DFT results

trigonal BiTiTeO6 [P-31c] by HSE06 hybrid DFT -> calculated minimum direct energy gap 0.97 eV
RaCr2(P2O7)2 [P-1] by HSE06 hybrid DFT -> calculated minimum direct energy gap 5.20 eV, calculated fundamental gap including spin–orbit effects 5.18 eV
rhombohedral Pu(NO2)3 [R3m] by r2SCAN+U -> calculated minimum direct energy gap 1.66 eV, calculated fundamental gap including spin–orbit effects 1.44 eV
C4H4CdN4O6 [P21/c] by HSE06 hybrid DFT -> calculated minimum direct energy gap 4.26 eV, calculated fundamental gap including spin–orbit effects 4.26 eV
monoclinic Mn2TiF8 [C2/m] by HSE06 hybrid DFT -> calculated minimum direct energy gap 3.72 eV
huntite-type YbAl3(BO3)4 by HSE06 hybrid DFT -> calculated minimum direct energy gap 3.96 eV
RbTl2AlF6 [R-3m] by HSE06 hybrid DFT -> calculated minimum direct energy gap 5.80 eV, calculated fundamental gap including spin–orbit effects 5.60 eV, calculated spin-orbit-corrected direct band-gap energy 5.60 eV
orthorhombic Cs2PdIrO4 [Amm2] by r2SCAN meta-GGA -> calculated minimum direct energy gap 1.35 eV, calculated fundamental gap including spin–orbit effects 1.13 eV
monoclinic CsRbSnSe2S [C2/m] by HSE06 hybrid DFT -> calculated minimum direct energy gap 2.96 eV, calculated fundamental gap including spin–orbit effects 2.87 eV, calculated spin-orbit-corrected direct band-gap energy 2.96 eV
Ba4Sm4Zn3PtO15 [P63mc] by HSE06 hybrid DFT (remark: 4f levels left out) -> calculated minimum direct energy gap 4.32 eV, calculated fundamental gap including spin–orbit effects 4.13 eV, calculated spin-orbit-corrected direct band-gap energy 4.17 eV
triclinic C20H44Li2N4 [P-1] by HSE06 hybrid DFT -> calculated minimum direct energy gap 4.42 eV, calculated fundamental gap including spin–orbit effects 4.34 eV
orthorhombic Ta2O5 [Pmma] by HSE06 hybrid DFT -> calculated minimum direct energy gap 4.12 eV, calculated fundamental gap including spin–orbit effects 3.49 eV, calculated spin-orbit-corrected direct band-gap energy 4.10 eV [expt.: Ta2O5 (Amm2): band gap = 4.0 eV (powder, diffuse reflectance); Ta2O5 (phase not stated): band gap = 3.9 eV]
6R-PbI2 [R-3m] by HSE06 hybrid DFT -> calculated minimum direct energy gap 2.95 eV, calculated fundamental gap including spin–orbit effects 2.07 eV, calculated spin-orbit-corrected direct band-gap energy 2.07 eV [expt.: PbI2 (P-3m1): band gap = 2.32 eV (298 K, direct); PbI2 (hexagonal, P-3m1): band gap = 2.57 eV]
monoclinic As5Te7I [Cm] by HSE06 hybrid DFT -> calculated minimum direct energy gap 0.79 eV, calculated fundamental gap including spin–orbit effects 0.59 eV, calculated spin-orbit-corrected direct band-gap energy 0.62 eV
SrAs2S4 [P1] by HSE06 hybrid DFT -> calculated minimum direct energy gap 2.19 eV, calculated fundamental gap including spin–orbit effects 2.07 eV
monoclinic Na2InAcF8 [P2/m] by HSE06 hybrid DFT -> calculated minimum direct energy gap 6.85 eV, calculated fundamental gap including spin–orbit effects 6.79 eV, calculated spin-orbit-corrected direct band-gap energy 6.86 eV
orthorhombic SiO2 [Ima2] by HSE06 hybrid DFT -> calculated minimum direct energy gap 7.70 eV, calculated fundamental gap including spin–orbit effects 7.45 eV [expt.: SiO2 (P42/mnm): optical gap = 8.75 eV (single crystal, 290 K, optical absorption threshold); SiO2 (quartz, P3121): band gap = 9.0 eV (approximate)]
CaPdF6 [P-31c] by r2SCAN meta-GGA -> calculated minimum direct energy gap 2.59 eV
rhombohedral CdAl4As4Se [R3m] by HSE06 hybrid DFT -> calculated minimum direct energy gap 2.36 eV, calculated fundamental gap including spin–orbit effects 2.14 eV
VO(SO4)·5H2O [Pmn21] by r2SCAN+U+rVV10 -> calculated minimum direct energy gap 3.17 eV
rhombohedral AgUSe3 [R-3] by r2SCAN+rVV10 -> calculated minimum direct energy gap 0.95 eV, calculated fundamental gap including spin–orbit effects 0.80 eV
orthorhombic Rb3Cl2F [Immm] by r2SCAN+rVV10 -> calculated minimum direct energy gap 5.45 eV
LaTiTa3O11 [C2] by r2SCAN meta-GGA -> calculated minimum direct energy gap 3.49 eV, calculated fundamental gap including spin–orbit effects 3.33 eV
monoclinic NaLi2Co(CO3)(PO4) [P21] by HSE06 hybrid DFT -> calculated minimum direct energy gap 4.89 eV